First-principles data

compound, symmetry, system, functional, remark, result, measured
bcc Fe, Im-3m, "Pd substituting for Fe, 1 in 32", LDA, doubtful: it includes the strain energy of another functional's geometry, substitution energy E_sub 0.6 eV, -
Nb3TiC2N2(100), I4/mmm, 8.8 Å film, PBEsol, -, electronic density of states near the Fermi level (within about 0.2 eV) 0.527 states/eV per atom, -
Rh5Co8Ni3, P3m1, "Fe substituting for Co (site 4 of 8), 12.5% Fe", optB88-vdW, -, electronic density of states near the Fermi level (within about 0.4 eV) 1.247 states/eV per atom; spin polarisation of the electronic states near the Fermi level -24.32 %; total magnetic moment per cell 17.64 Bohr magnetons; largest local magnetic moment (spin contribution) 2.623 Bohr magnetons, -
Mo4Ti4C3N5, P3m1, "B atom occupying a N lattice site (site 3 of 5), 6.67% B", HSE12s, -, electronic density of states near the Fermi level (within about 0.4 eV) 0.410 states/eV per atom, -
InAl5Ga4P4Sb6, Cm, -, r2SCAN, -, calculated density 4.428 g/cm^3; mean NN distance 2.492 Å; cell length a 34.46 Å; lattice parameter b 4.181 Å; c 7.219 Å; β (conventional cell) 94.10 degrees, -
AuZr2Ge2(100), P4/mbm, 10.2 Å film, r2SCAN, -, surface energy σ 1.6 J/m^2, -
FeZr2Sc(110), Pnma, 7.7 Å film, HSE06, -, electronic density of states near the Fermi level (within about 0.2 eV) 0.694 states/eV per atom, -
Ga3In5Te2Se6, Cm, "free-standing 2D crystal, 1 layer", PET-OMAD-S+D3(BJ) (machine-learned potential), -, formation energy -0.3 eV atom⁻¹, -
D03 Fe3Si, -, "Zn atom occupying a Fe lattice site (next to 4 Fe and 4 Si), 1 in 24", r2SCAN, doubtful, substitution energy E_sub 0.5 eV, -
PdAu3, P63/mmc, "(10-10) surface, 9.8 Å film", AM05, doubtful: it includes the strain energy of another functional's geometry, surface energy σ 1.3 J/m^2, -
AlB2-type ScB2, P6/mmm, "P substituting for B, 1 in 16", LDA, doubtful: it includes the strain energy of another functional's geometry, substitution energy E_sub -0.5 eV, -
Al2InP2Sb, Cm, "Se atom occupying a P lattice site (next to 2 Al and 2 In), 25% Se", HSE06, -, calculated largest energy gap near the Fermi level 1.514 eV; calculated HOMO-LUMO gap 0.000 eV, -
In4Ga3P3As4, Cm, "Ti substituting for In (next to 3 As and 1 P), 1 in 12", HSE06, -, substitution energy E_sub -0.2 eV, -
MgCa4Ba, P4/mmm, "Ag atom occupying a Mg lattice site, 1 in 4", r2SCAN, -, cell length a 4.034 Å; c 15.47 Å; mean distance between the dopant and its 8 nearest neighbours 3.305 Å; relative variation of the volume per atom -1.758 %, -
chalcopyrite InAgS2, I-42d, "Se atom occupying an In lattice site, 1 in 8", vdW-DF-cx, doubtful: it includes the strain energy of another functional's geometry, substitution energy E_sub 3.2 eV, -
Pt(0001), P63/mmc, 11.5 Å film, HSE06, -, electron work function 5.9 eV, "Pt (Fm-3m): work function = 5.32 eV (Richardson plot, thermionic emission)"
Sn2GeTe2Se2, C2/m, -, PBEsol, -, aggregate compressional wave velocity VP 3.254 km/s; transverse sound velocity vt of the polycrystalline aggregate 1.456 km/s; Debye temperature ΘD from the average sound velocity 162.4 K, -
hcp Ba, P63/mmc, "(0001) surface, 10.7 Å film", LDA, -, electron work function 2.5 eV, Ba (Im-3m): work function = 2.5 eV (value at 0 K)
GaFeCsF6, P312, "neutral interstitial Ga, 27-atom cell, from the pure elements", optPBE-vdW, doubtful: it includes the strain energy of another functional's geometry, defect formation energy 2.3 eV, -
palmierite-type Nb2Ba3O8, -, "Bi atom occupying a Nb lattice site, 1 in 4", PBEsol, -, calculated largest energy gap near the Fermi level 2.147 eV; calculated HOMO-LUMO gap 2.147 eV, -
NiIr9Cr2, P4/mmm, "neutral vacant Ir site (site 1 of 4), 48-atom cell, from the pure elements", PET-OMat-S (machine-learned potential), -, defect formation energy 2.1 eV, -
Mo3Ta3Hf2C8, P1, -, r2SCAN, -, electronic density of states near the Fermi level (within about 0.4 eV) 0.286 states/eV per atom, -
AgSi2Bi2As, Cc, -, PBEsol, -, electronic density of states near the Fermi level (within about 0.4 eV) 0.254 states/eV per atom; enthalpy of mixing ΔH_mix from the Cc end members AgSi2As3 and AgSi2Bi3 33.26 meV atom⁻¹, -
Cu2PbO2, I41/amd, -, r2SCAN, -, atomic volume 15 Å³/atom, Cu2PbO2 (C2/c): volume = 15.08 Å³/atom (diffraction)
BaRh2B2, I4/mmm, "(101) surface, 11.0 Å film", r2SCAN, -, electronic density of states near the Fermi level (within about 0.2 eV) 0.437 states/eV per atom, -
RuRh8, I4/mmm, "(100) surface, 16.0 Å film", WC, -, electronic density of states near the Fermi level (within about 0.2 eV) 1.326 states/eV per atom, -
In4NP3, Pmm2, "neutral N vacancy, 32-atom cell", HSE06, "doubtful: the moment doesn't fit the electron count, so bands are partly filled on this k-mesh", calculated HOMO-LUMO gap 0.000 eV; total magnetic moment per cell 0.750 Bohr magnetons; largest local magnetic moment (spin contribution) 0.044 Bohr magnetons, -
Ba6RhPd2Au, R3, "Zn substituting for Rh, 1 in 4", r2SCAN, -, electronic density of states near the Fermi level (within about 0.4 eV) 0.628 states/eV per atom, -
Au3TiMg2(110), P4/mmm, 4.5 Å film, r2SCAN, -, total magnetic moment per atom 0.3 μ_B/atom, -
IrRhZnSi, F-43m, -, optB86b-vdW, -, electronic density of states near the Fermi level (within about 0.2 eV) 0.479 states/eV per atom; Fermi velocity averaged over the Fermi surface 3.916 10⁵ m/s, -
CsTe2O6, Fd-3m, "neutral vacant Cs site, 36-atom cell", r2SCAN, -, electronic density of states near the Fermi level (within about 0.4 eV) 0.074 states/eV per atom, -
Ni2Cu4Sc2Ge, C2/m, -, r2SCAN, -, atomic volume 14 Å³/atom, -